Simulation summary

crystal, space group, system, method, volume [A^3/atom], experimental value
S1 Se1 Sn2, "R3̄m, #166", at 2 GPa, PBE, 25.3, -
Al1 B3 P2 Sb2, "Amm2, #38", -, r2SCAN, 16.9, -
MoN, P63/mmc, +1.5% biaxial strain in the (0001) plane, PET-OMat-S (machine-learned potential), 10.3, unstrained MoN (P63mc): volume = 10.01 Å³/atom (diffraction)
Mn3 O6 S1, "R3, #146", -, PBEsol, 9.9, -
α-WO₃, "P4/nmm, #129", +0.8% biaxial strain in the (001) plane, PET-MAD-S 1.6 (machine-learned potential), 14.0, unstrained WO3 (P4/nmm): volume = 13.83 Å³/atom (diffraction)
Pt3NiAl4, R3, -0.5% biaxial strain in the (0001) plane, LDA, 13.6, -
Ba4 Cl1 F1 P2, "C2/m, #12", +0.5% biaxial strain in the (010) plane, PET-MAD-S 1.6 (machine-learned potential), 33.1, -
lead tin sulfide PbSn₄S₅, "I4/mmm, #139", -, PBEsol, 24.1, -
WTiV2O8, Cmmm, -, PET-OMat-S (machine-learned potential), 11.1, -
magnesium hafnium oxide MgHfO₃, "I4/mcm, #140", -, LDA, 11.8, -
LaMnO3, Pnma, +1.6% biaxial strain in the (001) plane, r2SCAN, 12.2, unstrained LaMnO3 (Pnma): volume = 12.14 Å³/atom (diffraction)
tungsten molybdenum oxide WMoO₆, "P4cc, #103", -, LDA, 12.7, -
Na3LiS4, P-3m1, -1.2% biaxial strain in the (0001) plane, PBEsol, 19.8, -
hafnium zirconium titanium nitride Hf₂Zr₃TiN₆, "P3m1, #156", -1.2% biaxial strain in the (0001) plane, PBEsol, 11.1, -
manganese cobalt gallium germanide Mn₃Co₆Ga₂Ge, "P3̄m1, #164", -3% uniaxial strain along [11-20], PBE, 11.6, -
Ca2 H1 Sb1, "P6̄m2, #187", at 6 GPa, r2SCAN, 29.4, -
scandium gallium aluminum nitride Sc₂GaAl₃N₆, "C2/m, #12", C2/m order with 57% unlike pairs, PET-OMAD-S (machine-learned potential), 9.6, -
Co-Au-Ag compound CoAu₂Ag, "Pmm2, #25", +1.5% biaxial strain in the (001) plane, MACE-MPA-0 (machine-learned potential), 16.7, -
Ge3Si, P3m1, -1.2% biaxial strain in the (0001) plane, GFN1-xTB (tight binding), 23.3, -
Li4GeO4, P-1, -2% biaxial strain in the (001) plane, rigid-ion Morse (force field), 10.0, unstrained Li4GeO4 (Cmcm): volume = 9.60 Å³/atom (diffraction)
Ge4 S3 Sn1 Te2, "I4mm, #107", -, LDA, 22.8, -
W3MoSe6Te2, Pmm2, -, PBE+D3(BJ), 20.9, -
titanium tungsten carbide Ti₄WC₅, "R3̄m, #166", -, PBE, 10.2, -
Ni4GeSi, P-6m2, at 2.5 GPa, PET-OMAD-S (machine-learned potential), 10.9, -